Computed values

hexagonal NaCsS (P$\bar{6}$m2, No. 187) was studied in GGA-PBEsol, where its total (electronic + ionic) dielectric constant equals 12.2.
Within GGA-PBEsol, monoclinic WMgO$_{4}$ (+1.6% biaxial strain parallel to (001), zero out-of-plane strain) is found to have a total (electronic + ionic) dielectric constant of 14.7. Experimentally, unstrained WMgO4 (P2/c) has a static permittivity of 18 (298 K, component eps11, 5-500 kHz).
Within r²SCAN, trigonal Sr$_{2}$H$_{3}$Br (P$\bar{3}$m1, No. 164) is found to have a total (electronic + ionic) dielectric constant of 10.6.
Sr2AuO2Cl (R-3m) (on the lattice of Sr2AuO2Br) was studied in r²SCAN, where its total (electronic + ionic) dielectric constant equals 8.7.
KRbLi2ZrTe4 (P2) was studied in GGA-PBEsol, where its total (electronic + ionic) dielectric constant equals 10.5.
Within r²SCAN, tetragonal Li$_{2}$BrClF$_{8}$ (P$\bar{4}$, No. 81) is found to have a total (electronic + ionic) dielectric constant of 5.4.
half-Heusler PtTiGe was studied in r²SCAN, where its total (electronic + ionic) dielectric constant equals 22.5.
rhombohedral TlLaNa$_{2}$I$_{6}$ (R3, No. 146) (P = 3 GPa) was studied in r2SCAN+D4, where its total (electronic + ionic) dielectric constant equals 7.6.
langasite-type Ca$_{3}$Al$_{3}$Si$_{2}$NbO$_{14}$ was studied in r²SCAN, where its total (electronic + ionic) dielectric constant equals 15.1. Experiment gives Ca3Al3Si2NbO14 (P321) a static permittivity of 17.7 (single crystal, along c, resonance method).
Within PBEsol+U, wurtzite ZnS (P63mc) (+2.25% shear strain between [0001] and [1-100]) is found to have a total (electronic + ionic) dielectric constant of 8.3. Measurements on unstrained ZnS (sphalerite, F-43m) find a static permittivity of 8.3 (mineral).
Within GGA-PBEsol, rhombohedral AlInO$_{3}$ (R3c, No. 161) is found to have a total (electronic + ionic) dielectric constant of 13.7.
monoclinic LiYCaS$_{3}$ (C2/m, No. 12) was studied in r²SCAN, where its total (electronic + ionic) dielectric constant equals 17.1.